Relaxed structures from a DFT study of AlP (F-43m) with Sn on 6.25% of the Al sites (1.5×10²¹ cm⁻³); periodic array of neutral dopants, at the undoped r2SCAN lattice

They can include metastable forms, forms that only their symmetry keeps from distorting, and reference structures, such as a clean host or a free molecule. Many lattices were held, and may come from another functional.

A doped cell (Al15SnP16), relaxed in r2SCAN on the undoped crystal's lattice:
{"group": "I-43m", "cell": {"a": 10.957}, "sites": [["Al", "6b", 0, 0, 0.5], ["Al", "24g", 0.0015, 0.2528, 0.7472], ["P", "8c", 0.1326, 0.1326, 0.1326], ["P", "24g", 0.1241, 0.1241, 0.6252], ["Sn", "2a", 0, 0, 0]]}
